First-principles data

We ran GGA-PBEsol on GaBP$_2$ in #160 (-1% uniaxial strain along [0001]) and found that its lowest zone-center optical phonon frequency (negative if imaginary) is 120.7 cm⁻¹.

We ran SCAN on YAl$_3$Sb$_4$ in #25 and found that its DOS near E$_F$ (about ±0.2 eV) is 0.365 states/eV per atom.

We ran r²SCAN on Ba$_2$ZrTiO$_6$ in #123 and found that its calculated band-gap energy is 2.73 eV. Measurements on Ba2ZrTiO6 (alloy, Pm-3m) find a band gap of 3.3 eV (diffuse reflectance).

When PdCoSi in #38 is calculated with GGA-PBEsol, the formation energy from the elements is -0.48 eV/atom.

We ran GGA-PBEsol on LaLuAl$_2$O$_6$ in #225 (on the lattice of LaBiAl2O6) and found that its mean NN distance is 2.037 Å and its ⟨d⟩ from the Lu site to its 12 NNs is 2.661 Å.

We ran PW91 on ordered Si$_{1.5}$Ge$_{0.5}$C in #156 and found that its DOS near E$_F$ (about ±0.2 eV) is 0.206 states/eV per atom.

We ran GGA-PBEsol on Ga2AlN3 in Cm (+0.75% biaxial strain in the (001) plane) and found that its average volume per atom is 11.2 Å³ per atom.

When HfWTi2Si4 in Pm (+0.8% uniaxial strain along [100]) is calculated with PET-MAD-S 1.6 (machine-learned potential), the elastic strain energy is 0.790 meV/atom and the longitudinal stress in uniaxial tension (+) or compression (−) is 2.098 GPa.

When RuCo2TiSi8 in P4/mmm is calculated with SevenNet-l3i5 (machine-learned potential), the average volume per atom is 14.4 Å³ per atom.

We ran GGA-PBE on SrTi2SnO6 in R32 (remark: doubtful) and found that its effective mass of electrons is 0.69 m_e.

When Sr$_2$ZrRuO$_6$ in #87 is calculated with SCAN, the DOS near E$_F$ (about ±0.2 eV) is 0.738 states/eV per atom and the maximum site-projected spin moment is 0.000 Bohr magnetons.

We ran r²SCAN on bcc elemental iron (+1% biaxial strain in the (001) plane) and found that its DOS near E$_F$ (about ±0.2 eV) is 0.732 states/eV per atom, its average Fermi velocity is 4.424 10⁵ m/s, its spin polarization around the Fermi energy is -67.17 % and its maximum site-projected spin moment is 2.691 Bohr magnetons. Experiment gives unstrained Fe (Im-3m) an ordered moment of 2.2 μB (for Fe, polarized neutron diffraction).

We ran GGA-PBEsol on Zr$_4$Fe$_6$AlSb in #164 (no spin) and found that its DOS near E$_F$ (about ±0.4 eV) is 1.452 states/eV per atom and its energy difference E − E(FM start) is 200.3 meV per Fe atom.

We ran GGA-PBEsol on a sheet of Ge4SeS7 and found that its effective mass of electrons is 0.27 m_e.

We ran WC on Sb2TlP3 in P-6m2 and found that its DOS near E$_F$ (about ±0.2 eV) is 0.554 states/eV per atom.

We ran r²SCAN on Fe$_3$Co$_5$ in #25 (remark: doubtful: it includes the strain energy of another functional's geometry) and found that its formation energy from the elements is 0.15 eV/atom.

We ran PET-MAD-S 1.6 (machine-learned potential) on ordered Ga$_{0.375}$Al$_{0.625}$As in #156 (-1.2% biaxial strain in the (11-20) plane) and found that its elastic strain energy is 3.005 meV/atom and its average in-plane normal stress (+ tensile, − compressive) is -1.765 GPa.

When a sheet of ZrTe5 is calculated with LAK, the E$_{vac}$ − E$_F$ is 4.27 eV.

When TlO$_4$Cl in #216 is calculated with HSE06@PBE, the calculated minimum direct band gap is 6.223 eV.

When ordered In$_{0.5}$Al$_{0.5}$Bi in #47 is calculated with PBEsol+D3, the DOS near E$_F$ (about ±0.2 eV) is 0.444 states/eV per atom and the average Fermi velocity is 9.721 10⁵ m/s.

When YSc$_2$InN$_4$ in #25 is calculated with PET-OMAD-S (machine-learned potential), the bulk modulus B$_0$ is 180 GPa.

We ran GGA-PBEsol on HgMg$_3$S$_2$Se$_2$ in #35 and found that its static k value is 9.4.

When zinc monoxide (ZnO) in #166 (on the lattice of NiO) is calculated with r²SCAN, the calculated band-gap energy is 1.82 eV. Experiment gives unstrained ZnO (P63mc) a band gap of 3.2 eV (300 K).

When diindium trioxide (In$_2$O$_3$) in #62 is calculated with SevenNet-0 (machine-learned potential), the relative total energy (Pbcn phase taken as zero) is 159.6 meV/atom.